| Formula | Symmetry | System | observed | Method | Remark | Calculated lowest direct band-gap energy E_dir [eV] |
|---|---|---|---|---|---|---|
| CdZnSeTe | P3m1 | - | - | GW (G₀W₀@PBEsol) | - | 1.252 |
| NaLiV2O6 | C2/c | +2% biaxial strain in the (001) plane, other dimensions held | - | GGA-PBEsol | - | 3.146 |
| rock-salt germanium monosulfide | Fm3̄m | - | GeS (Pnma): smallest direct gap 1.7 eV (single crystal, 20 K, photoreflectance) | PBE0 | doubtful: the step to a band edge, which was taken from another method's bands, may not hold here | 0.445 |
| Cd₂ZnSe₃ | I4̄m2 | +2% biaxial strain in the (001) plane | unstrained Cd2ZnSe3 (alloy, P63mc): band gap 1.99 eV (295 K, photoluminescence) | HSE06@PBE | - | 1.501 |
| Ga₂AlAs₃ | P3m1 | -1.5% biaxial strain in the (0001) plane | - | GW (G₀W₀@PBE) | - | 1.625 |
| Y₂ScInN₄ | R3̄m | - | - | revPBE | - | 1.554 |
| elpasolite cesium sodium yttrium chloride | - | - | - | WC | - | 4.950 |
| tetragonal SrTiO3 | I4/mcm | - | band gap 3.26 eV (perovskite, single crystal, 3 K, optical absorption) | PBE0 | - | 4.179 |
| ZrSiO₄ (zirconium silicate) | R3̄m | - | - | SCAN | - | 4.324 |
| SnGeSi2O8 | Imm2 | +1% uniaxial strain along [010] | - | optB88-vdW | - | 2.170 |
| W₂Mo₂S₅Se₃ | P3m1 | - | - | r²SCAN+rVV10 | - | 0.984 |
| Cd3HgS3Se | P3m1 | - | - | HSE06 | - | 0.697 |
| AlH₃ (aluminum hydride) | R3̄c | -1.5% biaxial strain in the (10-10) plane | unstrained AlH3 (R-3c): optical gap 3.72 eV (powder, UV-vis diffuse reflectance absorption edge) | GW (G₀W₀@PBE) | - | 4.953 |
| Pb₂GeSiO₈ | C2/m | on the lattice of Sn2GeSiO8 | - | HSE06@PBE | - | 2.707 |
| MgHf₂O₅ | Cmcm | - | - | HSE06@PBE | - | 6.554 |
| MoSSe | P6̄m2 | -1.6% uniaxial strain along [1-100] | - | HSE06@PBE | - | 1.440 |
| SrBaTi₂O₆ | Amm2 | - | SrBaTi2O6 (alloy, Pm-3m): smallest direct gap 3.96 eV (film, optical transmittance) | HSE06 | - | 3.919 |
| SnSi₅ | P3m1 | - | - | GGA-PBE | doubtful: the gap is so narrow that the bands may be crossed or inverted | 0.357 |
| Mg2ScNbO6 | P4/mmm | - | - | HSE06 | - | 3.174 |
| Sr2HfPbO6 | Fm-3m | - | - | GGA-PBE | - | 2.351 |
| YSi₂NbO₈ | I4̄m2 | - | - | HSE06@PBE | - | 5.003 |
| HfZrN2F2 | P-4m2 | +1% uniaxial strain along [110] | - | HSE06@PBE | - | 5.274 |
| LiGaNCl | R3m | on the lattice of LiInNCl | - | HSE06@PBE | - | 1.796 |
| MgInAlO₄ | R3m | - | - | HSE06 | - | 4.500 |
| pre-perovskite lead titanate | I4/m | +2% uniaxial strain along [110] | - | optB88-vdW | - | 2.437 |
| MoSTe | P3̄m1 | -1.5% biaxial strain in the (0001) plane | - | HSE06 | - | 1.797 |
| WTe₂ (tungsten ditelluride) | - | sheet | - | HSE06@PBE | - | 1.744 |
| Zr2SnHfO8 | I-42m | - | - | HSE06 | - | 5.354 |
| PtS₂ (platinum disulfide) | P3̄m1 | -1% biaxial strain in the (0001) plane | - | r²SCAN+rVV10 | doubtful: it relaxed to a cell whose proportions differ from the given one's by over 8% | 1.158 |
| ordered AlAs₀.₅Sb₀.₅ | P3m1 | - | - | GGA-PBE | - | 0.260 |
| Na₂TaNbO₆ | R3 | at 4 GPa | - | HSE06@PBE | - | 4.770 |
| ordered Sn₀.₂₅Si₀.₇₅O₂ | C2/m | -1% uniaxial strain along [010] | - | HSE06@PBE | - | 5.154 |